Computed values

## CsNaSe (P-6m2)
r2SCAN results
volume: 36.1 Å³/atom
experiment: CsNaSe (P4/nmm): volume = 33.56 Å³/atom (diffraction)

## V3Fe5 (R32)
r2SCAN results
remark: doubtful
energy of formation: -0.05 eV/atom